Simulation summary

Measurements on unstrained NbCo2Al (Fm-3m) find an ordered moment of 0.67 μB (for Co). vdW-DF2 predicts that Heusler NbCo2Al (-1.5% [001] uniaxial strain) has a density of states within about 0.2 eV of the Fermi level of 0.300 states/eV per atom, a mean Fermi velocity of 3.453 10⁵ m/s, a spin polarisation near the Fermi level of 86.00 %, a largest spin moment on one atom of 1.016 μB, an energy relative to the unstrained cell of 1.689 meV/atom and a uniaxial stress, positive in tension of -2.550 GPa.

vdW-DF-cx predicts that L10 FePd [P4/mmm] has a calculated band gap of 0.0 eV.

PBEsol predicts that Sr2FeIr4Ge3 [P-4m2] (on the lattice of Ca2FeIr4Ge3) has a calculated band gap of 0.0 eV.

r2SCAN+D3(BJ) gives Bi1 Sb1 Te3 [C2/m, No. 12] a volume of 34 Å³/atom.

LDA gives Ag1 Cl1 H2 O1 [Pmma, No. 51] (biaxially strained by +2% in the (001) plane) a calculated band gap of 1.3 eV.

r2SCAN predicts that In4GaAlSb6 [Cm] has an energy of formation of -0.2 eV/atom.

HSE06 predicts that Hf1 In3 Rh8 [P3m1, No. 156] has an energy of formation of -0.4 eV/atom.

Experimentally, unstrained Al1 B2 (hexagonal, P6/mmm) has a density of 3.17 g/cm³ (X-ray density). r2SCAN gives Al1 B2 [P6/mmm, No. 191] (+3% [11-20] uniaxial strain) a density of 3.099 g/cm³, a mean distance to the nearest neighbour of 1.941 Å and a longest distance from Al to its first shell of neighbours of 2.408 Å.

LDA gives TlPb2F5 [I4/mmm] a hole mass (harmonic mean over directions) of 0.882 m_e, a shear modulus (Hill average) of 14.57 GPa, a Young's modulus (Hill average) of 39.35 GPa, an elastic constant C11 of 114.7 GPa and an elastic constant C12 of 59.86 GPa.

PBEsol predicts that Li1 Se2 Yb1 [R-3m, No. 166] has a bulk modulus of 48 GPa.

TPSS gives Al2 As1 In4 N5 [P3m1, No. 156] a calculated band gap of 0.0 eV.

Measurements on SiC (alpha, wurtzite, P63mc) find a hole mass of 1 m_e (300 K). PBEsol predicts that 27R-SiC [R3m] has a hole mass (harmonic mean over directions) of 0.622 m_e.